Calculations on HgBe3S3Se (space group R3m) (+1% uniaxial strain along [11-20]) with HSE06 yield a calculated band-gap energy of 2.2 eV.
Calculations on LaCuSi (space group I-4m2) with r2SCAN yield a density of 5.957 g/cm3, an average nearest-neighbour interatomic distance of 2.654 Å, a lattice constant a of 4.224 Å, a unit cell dimension c of 14.41 Å and an average nearest-neighbor distance at the 3-coordinate Cu site of 2.426 Å.
With r2SCAN+D3(BJ)-ATM, we obtain for KNa2POS3 (space group Cm) (+4.5% biaxial strain in the (001) plane) a calculated band-gap energy of 3.6 eV.
With PBEsol, we obtain for MgZnSSe (space group Pmm2) (+2% biaxial strain in the (001) plane) a volume of 23 Å³ per atom.
Calculations on MgHg4STe4 (space group Imm2) with PBEsol yield a calculated band-gap energy of 0.0 eV.
With SevenNet-l3i5 (machine-learned potential), we obtain for Ta2Mo (space group P4/mmm) a volume of 17 Å³ per atom.
Calculations on lanthanum lutetium oxide (space group R-3) with PET-MAD-S 1.6 (machine-learned potential) yield a volume of 15 Å³ per atom.
Calculations on 2-MnP4 (space group P-1) (-2% biaxial strain in the (010) plane) with PBEsol yield a softest optical mode frequency at q = 0 (negative if unstable) of 159.3 cm⁻¹.
Calculations on Ga2Al3As4P (space group R3m) with EV93 (remark: doubtful) yield an electron effective mass m* of 0.40 m_0.
With r2SCAN, we obtain for InAl4Sb4P (space group Cm) a density of 4.337 g/cm3, an average nearest-neighbour interatomic distance of 2.577 Å, a lattice constant a of 14.27 Å, a cell length b of 4.318 Å, a unit cell dimension c of 10.59 Å and a β (conventional cell) of 119.6 °.
With MS-PBEl, we obtain for ordered Ba0.8Sr0.2Te (space group R-3m) an electron effective mass m* of 0.40 m_0.
Experimentally, unstrained TlPF6 (Pa-3) has a volume of 15.64 Å³/atom (diffraction). Calculations on thallous hexafluorophosphate (space group R-3m) (+1.6% biaxial strain in the (0001) plane) with r2SCAN (remark: doubtful: two programs disagree under PBEsol) yield a volume of 15 Å³ per atom.